Calculated properties

Within rVV10, defect chalcopyrite HgIn2Se4 is found to have a length of lattice vector a of 5.964 Å and a c lattice constant of 11.791 Å. In the lab, it shows a = 5.764, c = 11.8 Å.
SmAlO3 [Pnma] was studied in optB86b-vdW, where its E_f equals -3.52 eV atom⁻¹. As measured, it has a formation enthalpy of -1790 kJ/mol, or -3.7104 eV/atom (perovskite, 298 K).
Within HSE06 hybrid DFT, Rb2AgVS4 [No. 70] is found to have an E_f of -1.07 eV atom⁻¹.
Within revPBE+D3, kagome Fe3Sn2 [No. 166] is found to have a magnetization M of 1.23 Bohr magnetons per atom. Experimentally, it has a net moment of 1.26 μB/atom (roughly, at 5 K, by magnetometry, on a single crystal).
Within HSE06+D3, C [Fd-3m] is found to have an ω_max(Γ) with LO-TO splitting of 1386 cm⁻¹. As measured, C (Fd-3m) has a zone-centre LO phonon of 1332 cm⁻¹ (diamond).
Within revPBE, MnGeAs2 [I-42d] is found to have a theoretical minimum direct band gap of 0.84 eV.
Pb4(BO3)2(SO4) [No. 14] was studied in B3LYP, where its E_f equals -1.79 eV atom⁻¹.
Within vdW-DF3-opt2, Zr5Ge3 [P63/mcm] is found to have an E_f of -0.83 eV atom⁻¹.
Within r2SCAN+D4, manganosite (MnO) (remark: in its own antiferromagnetic order) is found to have a magnetization M of 0.00 Bohr magnetons per atom.
Within optB86b-vdW, yellow-phase CsPbI3 is found to have an atomic volume of 44.3 Å³ per atom. In experiments on it, the volume is 47.46 Å³/atom (295 K, diffraction).
CdI2-type VCl2 [No. 164] was studied in rVV10, where its theoretical band gap equals 1.56 eV.
C15 LaPt2 [No. 227] was studied in r2SCAN+D4, where its atomic volume equals 19.8 Å³ per atom. Experimentally, it has a volume of 19.58 Å³/atom (diffraction).
RuO2 [No. 136] was studied in AM05 (remark: without LO-TO splitting), where its top zone-centre optical mode equals 709 cm⁻¹. In experiments on it, the highest zone-centre phonon is 716 cm⁻¹ (rutile, single crystal, B2g, highest of Raman-active modes only, Raman scattering).
Within B3LYP, zircon-type LuPO4 is found to have an elastic stiffness c33 of 382 GPa, an elastic stiffness c44 of 80.9 GPa and an elastic stiffness c66 of 24.6 GPa. In the lab, it shows a C33 of 382 GPa (Brillouin scattering), a C44 of 84.6 GPa (Brillouin scattering) and a C66 of 21.7 GPa (Brillouin scattering).
chalcopyrite AgInS2 [No. 122] (at the r²SCAN equilibrium geometry) was studied in an optimally tuned hybrid with spin-orbit coupling, where its theoretical minimum direct band gap equals 1.77 eV. As measured, it has a band gap of 1.86 eV (300 K, polarized electroreflectance).
Within r2SCAN meta-GGA, NaYbP2S6 [No. 2] is found to have an atomic volume of 22.6 Å³ per atom.